{"formula": "rhombohedral AuBiSSe", "sg": "R3m", "case": "3 GPa", "xc": "vdW-DF-cx", "calculated electronic band gap [eV]": 0.9}
{"formula": "GaP (gallium phosphide)", "case": "cell parameters taken from AlP", "lab value": "unstrained GaP (F-43m): band gap = 2.26 eV (approximate)", "xc": "r2SCAN meta-GGA", "calculated electronic band gap [eV]": 1.9}
{"formula": "Ta2O5", "sg": "Cmmm", "case": "-2.4% uniaxial strain along [001], other dimensions held", "lab value": "unstrained Ta2O5 (phase not stated): band gap = 4.0 eV", "xc": "HSE06@PBE", "calculated electronic band gap [eV]": 4.0}
{"formula": "tetragonal WSe3 (tungsten triselenide)", "sg": "P4/mbm", "xc": "HSE06@PBE", "calculated electronic band gap [eV]": 0.9}
{"formula": "monoclinic ordered Zr0.5Ti0.5O2", "sg": "P2_1/m", "lab value": "Zr0.5Ti0.5O2 (alloy, Pbcn): band gap = 3.65 eV (diffuse reflectance at room temperature)", "xc": "GLLB-SC", "calculated electronic band gap [eV]": 5.3}
{"formula": "monoclinic Ge2Si", "sg": "C2/m", "case": "4 GPa", "xc": "rVV10", "calculated electronic band gap [eV]": 0.5}
{"formula": "MgSnBr6", "case": "two-dimensional structure", "xc": "HSE06 hybrid DFT", "calculated electronic band gap [eV]": 3.1}
{"formula": "tetragonal Pb2HfTiO6", "sg": "P4/mmm", "case": "6 GPa", "xc": "HSE06 hybrid DFT", "calculated electronic band gap [eV]": 2.8}
{"formula": "hexagonal CaCo2Zn9", "sg": "P6/mmm", "xc": "DFT (PBEsol)", "calculated electronic band gap [eV]": 0.0}
{"formula": "orthorhombic ordered NiGe0.5Si0.5", "sg": "Pmc2_1", "case": "-0.5% [010] uniaxial strain", "xc": "DFT (PBE)", "calculated electronic band gap [eV]": 0.0}
{"formula": "monoclinic hafnia", "lab value": "band gap = 5.9 eV", "xc": "HSE06@PBE", "calculated electronic band gap [eV]": 5.9}
{"formula": "trigonal V2Pt3SSe9", "sg": "P3m1", "xc": "DFT-LDA", "calculated electronic band gap [eV]": 0.0}
{"formula": "monoclinic Sr2Pd2Zn", "sg": "C2/c", "xc": "rev-vdW-DF2", "calculated electronic band gap [eV]": 0.0}
{"formula": "triclinic CuMnO2", "sg": "P-1", "case": "(001)-plane biaxial strain: +4.5%", "xc": "optB88-vdW", "calculated electronic band gap [eV]": 0.7}
{"formula": "Cs2MoNaF6", "sg": "Fm-3m", "case": "+1.2% biaxial strain in the (111) plane", "xc": "optB86b-vdW", "calculated electronic band gap [eV]": 1.9}
{"formula": "T′-La438", "case": "+2% (001) biaxial strain, out-of-plane dimension fixed", "xc": "DFT (PBE)", "calculated electronic band gap [eV]": 0.0}
{"formula": "tetragonal CrMn2GaN", "sg": "P4/mmm", "case": "-3% (001) biaxial strain, out-of-plane dimension fixed", "xc": "DFT-LDA", "calculated electronic band gap [eV]": 0.0}
{"formula": "Al5Ga3Te4Se4", "case": "sheet, +0.8% biaxial strain in its plane", "xc": "HSE06@PBE", "calculated electronic band gap [eV]": 2.0}
{"formula": "orthorhombic KLiAu2S2", "sg": "Amm2", "xc": "GW (G₀W₀@PBE)", "calculated electronic band gap [eV]": 2.9}
{"formula": "GaN (gallium nitride)", "lab value": "band gap = 3.4 eV (wurtzite, optical)", "xc": "GLLB-SC", "calculated electronic band gap [eV]": 2.9}
{"formula": "orthorhombic ZrVMo2Si4", "sg": "Pmm2", "case": "cell parameters taken from ZrTiMo2Si4", "xc": "DFT (PBE)", "calculated electronic band gap [eV]": 0.0}
{"formula": "Au2AgSn", "sg": "P-6m2", "xc": "DFT (PBEsol)", "calculated electronic band gap [eV]": 0.0}
{"formula": "trigonal Cu2GaAlO4", "sg": "P-3m1", "case": "+2% [0001] uniaxial strain", "lab value": "unstrained CuAl0.5Ga0.5O2 (alloy, R-3m): band gap = 2.84 eV (optical absorption)", "xc": "r2SCAN meta-GGA", "calculated electronic band gap [eV]": 1.5}
{"formula": "trigonal CdZn2S3", "sg": "P3m1", "xc": "HSE06@PBE", "calculated electronic band gap [eV]": 2.4}